{"compound": "TlAlF4 (thallium tetrafluoroaluminate)", "space_group": "C2/c, monoclinic", "method": "r2SCAN+rVV10", "formation energy from the elements [eV per atom]": -3.29}
{"compound": "magnesium osmium silicide (Mg2OsSi3)", "space_group": "P63/mmc, hexagonal", "method": "r²SCAN", "formation energy from the elements [eV per atom]": -0.32}
{"compound": "rubidium bismuth rhodium oxide (RbBiRh2O6)", "space_group": "R-3, rhombohedral", "method": "PBEsol", "formation energy from the elements [eV per atom]": -1.12}
{"compound": "potassium zinc fluoride (K3ZnF5)", "space_group": "P4/mmm, tetragonal", "method": "r²SCAN", "formation energy from the elements [eV per atom]": -2.88}
{"compound": "vanadium tungsten boride (V3WB4)", "space_group": "Amm2, orthorhombic", "method": "r²SCAN", "formation energy from the elements [eV per atom]": -0.82}
{"compound": "Hf2CuCd", "space_group": "P4mm", "method": "r²SCAN", "formation energy from the elements [eV per atom]": -0.13}
{"compound": "Rb2ZnHfO4", "space_group": "I-4", "method": "r²SCAN", "formation energy from the elements [eV per atom]": -2.38}
{"compound": "ordered Ga1.5Al0.5O3", "space_group": "R3, rhombohedral", "method": "r²SCAN", "formation energy from the elements [eV per atom]": -2.37}
{"compound": "Cu2ZnSiO4", "space_group": "C2/m", "method": "r²SCAN", "formation energy from the elements [eV per atom]": -1.61}
{"compound": "AcPt3Zn2 intermetallic", "space_group": "P6/mmm, hexagonal", "method": "PBE", "formation energy from the elements [eV per atom]": -0.85}
{"compound": "CaCu5-type ThNi5", "method": "r²SCAN", "formation energy from the elements [eV per atom]": -0.36, "experimental value": "formation enthalpy = -208.8 kJ/mol, or -0.3607 eV/atom (high-temperature direct synthesis calorimetry)"}
{"compound": "1T-ZrTe2", "space_group": "P-3m1", "method": "optB86b-vdW", "formation energy from the elements [eV per atom]": -0.90, "experimental value": "formation enthalpy = -294.1 kJ/mol (powder, 298.15 K, fluorine combustion calorimetry)"}
{"compound": "lithium copper iodide (LiCu2I3)", "space_group": "Imm2, orthorhombic", "method": "r2SCAN+rVV10", "formation energy from the elements [eV per atom]": -0.55}
{"compound": "lutetium nickel silicide (LuNi2Si2)", "space_group": "I4/mmm, tetragonal", "method": "r²SCAN", "formation energy from the elements [eV per atom]": -0.84}
{"compound": "Zn3S2Cl2", "space_group": "Pm", "method": "r²SCAN", "formation energy from the elements [eV per atom]": -1.10}
{"compound": "Pt3O4 (triplatinum tetroxide)", "space_group": "Pm-3n, cubic", "method": "r2SCAN+rVV10", "formation energy from the elements [eV per atom]": -0.59, "experimental value": "Pt3O4 (phase not stated): formation enthalpy = -163 kJ/mol (298 K)"}